Computed values

trigonal Te (space group P3121), +1.2% biaxial strain in the (0001) plane by PBE+D3(BJ) => cell length a 4.367 Å, cell length c 5.912 Å, mass density 6.510 g/cc, mean nearest-neighbour (NN) spacing 2.910 Å, minimum first-shell distance around Te 2.910 Å, largest Te–ligand distance in the first coordination shell 2.910 Å [experiment: unstrained Te (A8, hexagonal, P3121): a = 4.457, c = 5.927 Å (298 K); unstrained Te (hexagonal-rhombohedral, metallic, P3121): density = 6.24 g/cm³]
InBi3Te3 (space group R3m), (0001) biaxial strain, ε = +2% by PBE+D3(BJ) => perpendicular strain ε⊥ along the (0001) normal -2.453 %
NaCl-type YSe, ε_biax = -3% in the (001) plane, all other strains zero by DFT (PBE) => electronic density of states near the Fermi level (within about 0.2 eV) 0.476 states/eV per atom, ⟨vF⟩ 8.531 10⁵ m/s, strain energy 32.23 meV per atom, mean in-plane stress σ∥ (positive = tensile) -7.818 GPa
galena (PbS) (space group Fm-3m) by DFT (PBEsol) => calculated band gap 0.19 eV [experiment: band gap = 0.4 eV (galena)]
Al2AsP (space group R3m), (11-20) biaxial strain, ε = +0.5% by DFT (PBEsol) => cell length c 38.82 Å, mass density 3.043 g/cc, mean nearest-neighbour (NN) spacing 2.403 Å, minimum first-shell distance around P 2.378 Å, largest P–ligand distance in the first coordination shell 2.406 Å, perpendicular strain ε⊥ along the (11-20) normal -0.317 %
TiSn2S6, 2D sheet by HSE06 hybrid DFT => electron affinity 5.62 eV
PdNi3Ge4 (space group P2_1/m) by DFT (PBE) => electronic density of states near the Fermi level (within about 0.4 eV) 0.337 states/eV per atom
ZrWSe4 (space group P2/m) by rev-vdW-DF2 => heat of formation -0.78 eV/atom
H3TeCCl3 (space group P21/c), +2% uniaxial strain along [010] by PBEsol+D3 => calculated smallest direct gap 2.915 eV
zinc-blende InP, (001) biaxial strain, ε = -1% by Vashishta (force field) (remark: without LO-TO splitting) => maximum zone-center phonon frequency (no LO-TO splitting) 328 cm^-1 [experiment: unstrained InP (zincblende, F-43m): highest zone-centre phonon = 308.2 cm⁻¹ (4.2 K, quoted from earlier work)]
WMoSe2Te2 (space group P-6m2), ε_biax = +1.5% in the (0001) plane, all other strains zero by r2SCAN+D3(BJ) => mean nearest-neighbour (NN) spacing 2.639 Å, minimum first-shell distance around Se 2.567 Å, largest Se–ligand distance in the first coordination shell 2.567 Å
Pb2TeS (space group P4/mmm) by MACE-MPA-0 (machine-learned potential) => lowest zone-center optical phonon frequency (negative if imaginary) -91.77 cm^-1
LiCrS2 (space group P-3m1) by r2SCAN meta-GGA (remark: not the ground state) => highest spin magnetic moment among all atomic sites 2.928 Bohr magnetons [experiment: ordered moment = 2.26 μB (for Cr, powder neutron diffraction)]
Rb2ClBr (space group P4/mmm), (001) biaxial strain, ε = +1.5% by DFT (PBEsol) => cell volume per atom 32.6 Å3/atom
MnSe (space group P6_3/mmc) by PET-OMat-S (machine-learned potential) (remark: not the ground state) => lowest zone-center optical phonon frequency (negative if imaginary) 127.2 cm^-1
ZrSn2S3Se3 (space group P3m1) by rev-vdW-DF2 => heat of formation -0.76 eV/atom